Simulation summary

| compound | space group | case | experimental value | functional | remark | V/N [Å³ per atom] |
|---|---|---|---|---|---|---|
| Lu<sub>2</sub>BaO<sub>4</sub> | Pnma | - | - | r²SCAN | - | 14.8 |
| ordered CdSe<sub>0.75</sub>S<sub>0.25</sub> | Pmn2<sub>1</sub> | - | - | r²SCAN+rVV10 | - | 27.5 |
| Hg<sub>0.971</sub>Sr<sub>0.029</sub>Se | F-43m | substitutionally disordered alloy | - | r²SCAN+rVV10 | - | 29.3 |
| Sn<sub>0.119</sub>Ge<sub>0.881</sub>O<sub>2</sub> | P4<sub>2</sub>/mnm | substitutionally disordered alloy | - | r²SCAN | - | 9.6 |
| AgIn0.75Bi0.25Se2 | R-3m | random alloy | - | r²SCAN | - | 23.1 |
| Mg0.25Zn0.75Te | P63mc | random alloy | - | r²SCAN+rVV10 | - | 29.4 |
| SnCd<sub>2</sub>Br<sub>6</sub> | C2/m | - | - | r²SCAN+rVV10 | - | 30.6 |
| Mo<sub>0.75</sub>Ru<sub>0.25</sub>S<sub>2</sub> | R3m | substitutionally disordered alloy | - | r²SCAN+rVV10 | - | 18.1 |
| B<sub>0.933</sub>Mn<sub>0.067</sub>N | P6<sub>3</sub>/mmc | substitutionally disordered alloy | - | r²SCAN+rVV10 | The cell didn't keep the structure that is given, since its atoms moved up to 1.2 Å from their sites and it was strained by 9%, so its values are those of a distorted form | 9.3 |
| Y<sub>3.75</sub>Sc<sub>1.25</sub>Ge<sub>3</sub> | P6<sub>3</sub>/mcm | substitutionally disordered alloy | - | r²SCAN | - | 23.9 |
| Cu<sub>3</sub>Ba<sub>2</sub>O<sub>4</sub>Cl<sub>2</sub> | I4/mmm | - | volume = 19.10 Å³/atom (diffraction) | r²SCAN | - | 19.4 |
| W0.75Mo0.25 | Im-3m | random alloy | - | r²SCAN | - | 15.8 |
| AgBaP | P6<sub>3</sub>/mmc | - | volume = 25.76 Å³/atom (diffraction) | r²SCAN+rVV10 | - | 25.7 |
| VTaO<sub>5</sub> | Pnma | - | volume = 16.19 Å³/atom (diffraction) | r²SCAN | - | 16.4 |
| monoclinic FeCaO<sub>3</sub> | - | - | - | r²SCAN | - | 10.6 |
| minrecordite (CaZnC<sub>2</sub>O<sub>6</sub>) | - | - | - | r²SCAN | - | 10.7 |